DFT results

rMS-RPBEl predicts that InAl2N3 (space group P-3m1) (+1% uniaxial strain along [1-100]) has an elastic strain energy of 0.976 meV atom⁻¹ and a uniaxial tensile stress (negative in compression) of 3.454 GPa. DFT (LDA) predicts that nickel monosilicide (NiSi) (space group P4/nmm) (on the lattice of PdSi) (remark: without LO-TO splitting) has a highest phonon wavenumber at q = 0 (without LO–TO splitting) of 282 cm^-1. Experiment gives NiSi (Pnma) a highest zone-centre phonon of 398 cm⁻¹ (film, Raman scattering at room temperature). PET-OMat-S (machine-learned potential) predicts that Ti6Mn3TlSn2 (space group Cmmm) has a volume per atom of 17 Å^3/atom. DFT (r2SCAN) gives CaYPd4Zn2 (space group P-6m2) an electronic DOS in a window of about ±0.2 eV centered on the Fermi energy of 0.380 states/eV per atom. DFT (r2SCAN) predicts that Hf3Pt3Ge2C (space group I-4m2) has a heat of formation of -0.5 eV per atom. DFT-PBEsol gives Mg2Cd4S3Se3 (space group P3m1) (remark: doubtful) an ε∞ (isotropic average) of 5.975 and an orientationally averaged refractive index in the long-wavelength limit of 2.444. HISS gives La2CoRhSi6 (space group Amm2) an electronic DOS in a window of about ±0.4 eV centered on the Fermi energy of 0.252 states/eV per atom and an excess enthalpy over a mechanical mixture of I4mm LaCoSi3 and I4mm LaRhSi3 of -1.488 meV atom⁻¹. DFT (r2SCAN) gives Zr3Nb3Ir2 (space group Pmm2) an electron-phonon interaction constant lambda of 0.559 and an electron mean free path at 300 K of 3.195 nm. SCAN+rVV10 predicts that rhombohedral aluminum carbide (+0.75% biaxial strain in the (11-20) plane) has an elastic strain energy of 1.489 meV atom⁻¹ and a mean in-plane stress σ∥ (positive = tensile) of 2.837 GPa. SevenNet-0+D3(BJ) (machine-learned potential) gives TaNb2Se6H3 (space group Cm) a B0 of 74 GPa. EV93 predicts that ordered Hf0.5Zr0.5SnO4 (space group Immm) has a reciprocal of the direction-averaged inverse hole effective mass of 1.841 m_e. hybrid DFT (HSE06) gives CaSn2S3 (space group I4/mmm) a volume per atom of 24 Å^3/atom. PET-OMat-S (machine-learned potential) gives V3IrRh2 (space group C2/m) a G_VRH of 99.41 GPa, a VRH-averaged elastic modulus E of 260.1 GPa, a polycrystalline Poisson's ratio ν (Hill average) of 0.308, a speed of sound (longitudinal, polycrystalline) of 5.691 km/s, a shear sound speed (polycrystalline) of 2.997 km/s and a ΘD (elastic) of 416.2 K. BEEF-vdW predicts that Cs2AuCl (space group Cmcm) (+1.2% biaxial strain in the (001) plane) (remark: doubtful: it relaxed to a cell whose proportions differ from the given one's by over 8%) has an elastic strain energy of 0.413 meV atom⁻¹ and a mean in-plane stress σ∥ (positive = tensile) of 0.157 GPa. DFT-PBEsol gives Na3AuO (space group Pm-3m) an average electron effective mass of 0.23 m_e. MACE-MPA-0 (machine-learned potential) predicts that Ba3GeO (space group Pm-3m) has a G_VRH of 21.99 GPa, a VRH-averaged elastic modulus E of 55.99 GPa, a second-order elastic constant C11 of 78.58 GPa, a second-order elastic constant C12 of 22.39 GPa, a second-order elastic constant C44 of 18.65 GPa and a polycrystalline Poisson's ratio ν (Hill average) of 0.273.